Within HSE, anatase titanium dioxide (uniaxial strain ∥ [100]: -0.5%) is found to have a lattice constant c of 9.628 Å, a density of 3.908 g/cm³, a mean distance to the nearest neighbour of 1.924 Å, a shortest distance from O to its first shell of neighbours of 1.921 Å, a longest distance from O to its first shell of neighbours of 1.988 Å and a mean transverse strain of 0.193 %. In the lab, unstrained TiO2 (I41/amd) shows a = 3.787, c = 9.547 Å (powder X-ray diffraction). In the lab, unstrained TiO2 (anatase, I41/amd) shows a density of 3.9 g/cm³.
Within optB88-vdW+U, Mg4CeNdSi4 in I4/mmm is found to have a net magnetic moment of 0.27 μB per atom.
Ga5PtU in P4/mmm, #123 was studied in HSEsol (remark: doubtful), where its largest spin moment on one atom equals 1.881 μB. Experimentally, Ga5PtU (P4/mmm) has an ordered moment of 0.25 μB (tetragonal, for U).
Within PET-OMat-S+D3(BJ) (machine-learned potential), LiGaS2 in I-42d is found to have a shear modulus (Hill average) of 23.59 GPa, a Young's modulus (Hill average) of 61.07 GPa, an elastic constant C11 of 70.29 GPa, an elastic constant C12 of 33.69 GPa, an elastic constant C13 of 42.51 GPa and an elastic constant C33 of 67.97 GPa.